Crystal, Space group, System, Functional, Remark, Result, lab value
TaNb5Mo6 intermetallic, "Immm, no. 71", -, SevenNet-0 (machine-learned potential), -, volume 17 Å³/atom, -
WMnFeAl, F-43m, -, r2SCAN meta-GGA, -, calculated band gap 0.0 eV, -
AgPO3, R-3, -, DFT (PBEsol), doubtful, hole mass (harmonic mean over directions) 1.499 m_e, -
nickel orthosilicate spinel, -, under 20 GPa pressure, HLE17, -, largest spin moment on one atom 1.587 μB, "Ni2SiO4 (Pnma) at ambient pressure: ordered moment = 2.03 μB (for Ni, 2 K, neutron powder diffraction)"
FeCoNi intermetallic, "Pnma, no. 62", -, LDA (VWN), -, calculated band gap 0.0 eV, -
Hf4Co2Cu intermetallic, "R-3m, no. 166", -, r²SCAN+rVV10, -, density of states within about 0.2 eV of the Fermi level 0.888 states/eV per atom, -
TiNbCo2Cu intermetallic, "Cmmm, no. 65", -, optPBE-vdW, doubtful: it includes the strain energy of another functional's geometry, energy relative to the Pmc21 order 4.001 meV/atom, -
Zr3TiSe2Te6, P2/m, -, rev-vdW-DF2, -, formation energy -1.0 eV/atom, -
titanium tantalum molybdenum germanide (Ti2TaMoGe2), "Pmc21, no. 26", -, r2SCAN meta-GGA, -, density 8.801 g/cm³; mean distance to the nearest neighbour 2.588 Å; lattice constant a 3.441 Å; lattice constant b 8.353 Å; lattice constant c 6.800 Å; mean distance from the Ti site to its first shell of neighbours 2.812 Å, -
As2BGa2P, "Imm2, no. 44", +1% (001) biaxial strain, vdW-DF-cx, -, calculated band gap 0.3 eV, -
CrO2PSr, "P4/mmm, no. 123", under 4 GPa pressure, MS2, -, calculated band gap 0.0 eV, -
C6H10S2, "P21/c, no. 14", +1.5% (001) biaxial strain, r²SCAN+rVV10, -, calculated smallest direct gap 3.700 eV, -
Co2NiIr2Al5 intermetallic, "P1, no. 1", P1 atomic arrangement, SOGGA11, -, density of states within about 0.4 eV of the Fermi level 0.427 states/eV per atom, -
Cu2GeSe3, Cc, +2.4% shear strain between [100] and [010], PET-OMat-S (machine-learned potential), -, energy relative to the unstrained cell 1.107 meV/atom; shear stress 0.665 GPa, -
V7Zn intermetallic, "I4/mmm, no. 139", -, PET-OMat-S (machine-learned potential), -, bulk modulus 160 GPa, -
As2TeZn, "R3m, no. 160", "biaxially strained by +1% in the (0001) plane, cell otherwise fixed", rev-vdW-DF2, -, "hole mass (harmonic mean over directions) 0.244 m_e; energy relative to the unstrained cell 1.744 meV/atom; mean in-plane stress, positive in tension 1.158 GPa", -
AuCu2Li intermetallic, "I-4m2, no. 119", +2.4% (110) biaxial strain, LAK, -, calculated band gap 0.0 eV, -
LaOS2Sc, "P4/nmm, no. 129", -, revPBE0, -, calculated smallest direct gap 1.861 eV; median energy of the optical transitions 7.519 eV, -
Y2Zr6SO, Fm-3m, -, SevenNet-0 (machine-learned potential), -, lowest optical phonon at the zone centre (negative if imaginary) -123.4 cm⁻¹, -
Sr2PtZn intermetallic, "P21/m, no. 11", -, PET-OMat-S (machine-learned potential), -, bulk modulus 32 GPa, -
MnFe5Ga2 intermetallic, "I4/mmm, no. 139", -, r²SCAN-L, -, density of states within about 0.2 eV of the Fermi level 0.678 states/eV per atom; spin polarisation near the Fermi level 14.19 %; largest spin moment on one atom 2.512 μB, -
GeSc2Se4, "P-1, no. 2", -, PET-OMat-S (machine-learned potential), -, transverse speed of sound in a polycrystal 2.294 km/s; elastic Debye temperature 261.4 K, -
CuNb13O33, C2/m, +4.5% biaxial strain in the (100) plane, r2SCAN meta-GGA, -, volume 15 Å³/atom, "unstrained CuNb13O33 (C2/m): volume = 14.04 Å³/atom (294 K, diffraction)"
C22H12S4, P-1, at 4 GPa, HSE06+D3, doubtful, hole mass (harmonic mean over directions) 3.295 m_e, -